DFT results

vdW-DF-cx run on 9R copper finished: electronic density of states near the Fermi level (within about 0.2 eV) = 0.290 states/eV per atom, average band velocity magnitude at EF = 10.57 10⁵ m/s, energy relative to fcc = 5.28 meV per atom
r2SCAN+SOC run on AgLaPt (space group No. 129) finished: electronic density of states near the Fermi level (within about 0.2 eV) = 0.436 states/eV per atom
PBEsol+SOC run on CoPdAu2In (space group No. 156) (remark: not the ground state) finished: electronic density of states near the Fermi level (within about 0.2 eV) = 1.061 states/eV per atom, largest on-site spin moment = 1.880 Bohr magnetons, maximum absolute local orbital moment = 0.137 Bohr magnetons
WC run on LuY3Ag2 (space group P4/mmm) finished: electronic density of states near the Fermi level (within about 0.2 eV) = 0.991 states/eV per atom
WC run on Y4AuZn (space group P4/mmm) finished: electronic density of states near the Fermi level (within about 0.2 eV) = 1.510 states/eV per atom
r2SCAN-L run on L10 iron platinum, uniaxial strain ∥ [100]: +3%, transverse dimensions constant finished: electronic density of states near the Fermi level (within about 0.2 eV) = 0.701 states/eV per atom, average band velocity magnitude at EF = 4.745 10⁵ m/s, spin polarisation near the Fermi level = -51.75 %, largest on-site spin moment = 3.080 Bohr magnetons, elastic strain energy = 10.70 meV per atom, uniaxial stress σ (positive in tension) = 9.463 GPa [experiment: FePt (P4/mmm): ordered moment = 2.8 μB (for Fe, by neutron diffraction, on a bulk sample)]
PBEsol run on MgSr2Al7 (space group No. 115) (remark: doubtful) finished: electronic density of states near the Fermi level (within about 0.2 eV) = 0.262 states/eV per atom
optB88-vdW run on SrAu2GaSn (space group No. 44) finished: electronic density of states near the Fermi level (within about 0.2 eV) = 0.474 states/eV per atom
rSCAN run on cubic Laves phase TiCo2 finished: electronic density of states near the Fermi level (within about 0.2 eV) = 1.341 states/eV per atom
LDA (VWN) run on Sc2MoB6 (space group P6/mmm) finished: electronic density of states near the Fermi level (within about 0.2 eV) = 0.155 states/eV per atom
r2SCAN run on Si3C (space group P-4m2), +0.8% biaxial strain in the (001) plane finished: electronic density of states near the Fermi level (within about 0.2 eV) = 0.073 states/eV per atom, elastic strain energy = 1.449 meV per atom, mean in-plane stress σ∥ (positive = tensile) = 1.979 GPa
r2SCAN run on MgCu2ZnGa2 (space group No. 164) finished: electronic density of states near the Fermi level (within about 0.2 eV) = 0.253 states/eV per atom, orientationally averaged unscreened plasma frequency = 7.958 eV, in-plane Drude plasma frequency = 7.815 eV, free-carrier plasma energy in the c direction = 8.237 eV, directionally averaged resistivity–mean free path product = 9.424 10⁻¹⁶ Ω m², bulk resistivity × MFP, basal plane = 9.714 10⁻¹⁶ Ω m²
BLYP run on D019 Fe3Sn (space group P63/mmc) finished: electronic density of states near the Fermi level (within about 0.2 eV) = 0.619 states/eV per atom, spin polarisation near the Fermi level = -8.81 %, largest on-site spin moment = 2.382 Bohr magnetons [experiment: ordered moment = 2.2 μB (for Fe, saturation magnetisation)]
HSE06 run on TiNb2Ga (space group No. 131) finished: electronic density of states near the Fermi level (within about 0.2 eV) = 0.867 states/eV per atom
PBEsol run on ZrCo2As2 (space group No. 139) finished: electronic density of states near the Fermi level (within about 0.2 eV) = 0.482 states/eV per atom, spin polarisation near the Fermi level = -8.63 %, Hill shear modulus = 52.61 GPa, polycrystalline Young's modulus (Hill) = 143.2 GPa, elastic constant C11 = 267.9 GPa, elastic constant C12 = 103.3 GPa
HSE06 run on AuAg (space group No. 59) finished: electronic density of states near the Fermi level (within about 0.2 eV) = 0.217 states/eV per atom, average band velocity magnitude at EF = 12.69 10⁵ m/s
HSE06 run on AgNi2InSb (space group No. 156), lattice parameters set to CoNi2InSb values finished: electronic density of states near the Fermi level (within about 0.2 eV) = 0.258 states/eV per atom
HSE06 run on Na (sodium) (space group No. 229), -2.25% (111) biaxial strain finished: electronic density of states near the Fermi level (within about 0.2 eV) = 0.399 states/eV per atom, average band velocity magnitude at EF = 12.27 10⁵ m/s
LDA run on WRe2S5Te (space group No. 156), lattice parameters set to WTa2S5Te values finished: electronic density of states near the Fermi level (within about 0.2 eV) = 0.580 states/eV per atom
HSE06 run on CaAg3Zn2 (space group No. 65) finished: electronic density of states near the Fermi level (within about 0.2 eV) = 0.406 states/eV per atom
r2SCAN run on ordered Sn0.5Ge0.5 (space group No. 164), at 2 GPa finished: electronic density of states near the Fermi level (within about 0.2 eV) = 0.191 states/eV per atom, average band velocity magnitude at EF = 4.641 10⁵ m/s, orientationally averaged unscreened plasma frequency = 2.301 eV, in-plane Drude plasma frequency = 2.573 eV, free-carrier plasma energy in the c direction = 1.627 eV, directionally averaged resistivity–mean free path product = 52.16 10⁻¹⁶ Ω m²
LDA run on PdAg4Sn (space group No. 12) finished: electronic density of states near the Fermi level (within about 0.2 eV) = 0.319 states/eV per atom
PBEsol run on Hg2Zn (space group No. 164) finished: electronic density of states near the Fermi level (within about 0.2 eV) = 0.310 states/eV per atom, Hill shear modulus = 6.70 GPa, polycrystalline Young's modulus (Hill) = 19.26 GPa, ν_VRH = 0.437
r2SCAN+D3(BJ) run on Ga3Al2N4P (space group No. 160), +0.5% (10-10) biaxial strain finished: electronic density of states near the Fermi level (within about 0.2 eV) = 0.067 states/eV per atom, elastic strain energy = 0.594 meV per atom, mean in-plane stress σ∥ (positive = tensile) = 1.633 GPa